| crystal | symmetry | case | measured | functional | remark | result |
|---|---|---|---|---|---|---|
| HgZnSeTe | Pmn21 | (100) surface, 4.3 Å film | - | TM | - | calculated direct band gap 1.898 eV |
| In4GaAsSb4 | Imm2 | (010) facet, 9.0 Å film | - | BEEF-vdW | - | calculated direct band gap 0.491 eV |
| KLi2F3 | I4/mmm | (100) facet, 7.5 Å film | - | N12-SX | - | calculated direct band gap 7.681 eV |
| CdHgSSe | P3m1 | (11-20) facet, 8.5 Å film | - | LDA | - | calculated direct band gap 1.434 eV |
| MgCdS2 | Pna21 | (100) surface, 10.6 Å film | - | SCAN | - | calculated direct band gap 2.720 eV |
| Li2PbF6 | P-31m | (11-20) surface, 7.6 Å film | - | HSE | - | calculated direct band gap 2.102 eV |
| MgSn2Sb2 | Cmc21 | (010) facet, 8.6 Å film | - | HSE | - | calculated direct band gap 0.309 eV |
| lithium oxide (Li2O) | P42/mnm | (001) facet, 13.8 Å film | - | mTASK | doubtful: the result may have an error that comes from the set-up or the analysis | calculated direct band gap 4.819 eV |
| In7GaSe5S3 | Pm | - | - | rVV10 | doubtful: the gap is so narrow that the bands may be crossed or inverted | calculated direct band gap 0.095 eV |
| Cd3Zn2SeTe4 | R3m | - | - | HSE | - | calculated direct band gap 1.337 eV |
| CdSnWO6 | P42nm | (100) facet, 9.7 Å film | - | r2SCAN+rVV10 | - | calculated direct band gap 2.658 eV |
| KLi2Sb | - | (010) film, about 14 Å thick (on the ordered crystal's own axes), with In for the outermost Li | - | GW (G0W0 from PBE) | - | calculated direct band gap 2.106 eV |
| RbCaSb | P4/nmm | - | - | OFR2 | - | calculated direct band gap 1.883 eV |
| Cd2Zn3S2Se3 | R3m | (11-20) facet, 4.0 Å film | - | LDA | - | calculated direct band gap 2.267 eV |
| MoTe2 | P63mc | - | MoTe2 (P63/mmc): smallest direct gap 1.06 eV (roughly, as the A exciton's energy, at an unstated temperature, by spectroscopic ellipsometry, on exfoliated multilayer flakes) | MS1 | - | calculated direct band gap 1.069 eV |
| Cd3STe2 | Imm2 | (100) surface, 11.1 Å film | - | HISS+SOC | - | calculated direct band gap 2.343 eV |
| Rb2HfF6 | P-3m1 | (11-20) surface, 12.2 Å film | - | N12-SX | - | calculated direct band gap 8.022 eV |
| Ba2PdPH | P21/m | (010) facet, 6.6 Å film | - | r²SCAN | - | calculated direct band gap 1.009 eV |
| MgGaNO | Pca21 | - | - | LDA | - | calculated direct band gap 2.124 eV |
| Hg2Zn2S3Te | P3m1 | (11-20) facet, 6.1 Å film | - | HSE | - | calculated direct band gap 2.237 eV |
| Sr2MgS3 | P-3m1 | (10-10) facet, 14.0 Å film | - | HSE | - | calculated direct band gap 2.650 eV |
| Tl2ZnF4 | I4/mmm | (001) facet, 20.7 Å film | - | HISS | - | calculated direct band gap 5.412 eV |
| Sc2O2ClBr | Pmm2 | two-dimensional structure, 3 layers | - | HISS | - | calculated direct band gap 5.528 eV; harmonic average of the effective mass of holes over crystal directions 1.014 m0 |
| cubic magnesium germanide | - | (111) facet, 3.7 Å film | bulk Mg2Ge (Fm-3m): smallest direct gap 1.64 eV | GGA-PBEsol | - | calculated direct band gap 0.645 eV |
| KNa2VO4 | I-42m | (100) facet, 8.6 Å film | - | HSE03 | - | calculated direct band gap 4.588 eV |
| dicopper tin trisulfide (Cu2SnS3) | Cmc21 | (100) facet, 11.4 Å film | - | MS1 | - | calculated direct band gap 0.456 eV |
| ScAgTe2O8 | Cmmm | - | - | HLE16 | - | calculated direct band gap 0.406 eV |
| AlSiO3 | P-31m | - | - | r²SCAN | - | calculated direct band gap 6.259 eV |
| TiIrZnGa | F-43m | - | - | r2SCAN+SOC | - | calculated direct band gap 0.691 eV |
| Sb2AsS2 | C2/m | two-dimensional structure, 3 layers | - | rVV10 | - | calculated direct band gap 0.593 eV |
| germanium monosulfide (GeS) | P63mc | - | GeS (Pnma): smallest direct gap 1.6 eV (single crystal, room-temperature absorption) | HSE | - | calculated direct band gap 1.424 eV |
| Sc2Ag2SnS6 | C2/m | (010) surface, 16.7 Å film | - | HSE | - | calculated direct band gap 1.756 eV |